revPBE predicts that beta-Si3N4 (P63/m) (initial symmetry P63/m) (remark: doubtful: it includes the strain energy of another functional's geometry) has an E_form of -0.85 eV atom⁻¹. Experiment gives Si3N4 (P63/m) a formation enthalpy of -828 kJ/mol (powder, 298.15 K, fluorine combustion calorimetry).
SevenNet-l3i5+D3(BJ) (machine-learned potential) predicts that Ag3PS4 (Pmn21) has an E_form of -0.24 eV atom⁻¹.
PET-OMAD-S (machine-learned potential) gives Si5C4Ge (P3m1) an E_form of -0.03 eV atom⁻¹.
LAK gives ordered Na0.5Li0.5CuTe (P-3m1) (remark: doubtful: it includes the strain energy of another functional's geometry) an E_form of -0.55 eV atom⁻¹.
DFT-PBEsol gives TaWV2 (Fm-3m) an E_form of -0.02 eV atom⁻¹.
DFT-PBE predicts that Ni5Fe2Co3 (P4/mmm) has an E_form of 0.09 eV atom⁻¹.
PBE+D4 predicts that ordered In0.375Ga0.625Te0.125Se0.875 (Cm) (remark: doubtful: it includes the strain energy of another functional's geometry) has an E_form of -0.46 eV atom⁻¹.
LAK gives CrTiCN (R3m) (remark: not the ground state; doubtful: it includes the strain energy of another functional's geometry) an E_form of -0.78 eV atom⁻¹.
DFT-PBEsol gives ordered Ca3Sn0.5Si0.5N (Fm-3m) an E_form of -0.79 eV atom⁻¹.
DFT-PBEsol gives Co3PtSi4 (P4mm) (remark: doubtful: it includes the strain energy of another functional's geometry) an E_form of -0.48 eV atom⁻¹.
DFT-PBEsol gives In2Zn3GeO8 (Cm) an E_form of -1.61 eV atom⁻¹.
SevenNet-l3i5 (machine-learned potential) predicts that B2NSb (P3m1) (remark: doubtful: it relaxed to a cell whose proportions differ from the given one's by over 8%) has an E_form of 0.58 eV atom⁻¹.
LAK predicts that AlGa2ScO6 (Cm) (remark: doubtful: it includes the strain energy of another functional's geometry) has an E_form of -2.81 eV atom⁻¹.
DFT-PBEsol predicts that Li2TlBiCl6 (Fm-3m) has an E_form of -1.00 eV atom⁻¹.
PET-MAD-S 1.6 (machine-learned potential) gives Pt2SnLa (P4/mmm) an E_form of -0.76 eV atom⁻¹.
DFT-PBEsol predicts that NbYO4 (P2/c) (remark: doubtful: it includes the strain energy of another functional's geometry) has an E_form of -3.27 eV atom⁻¹.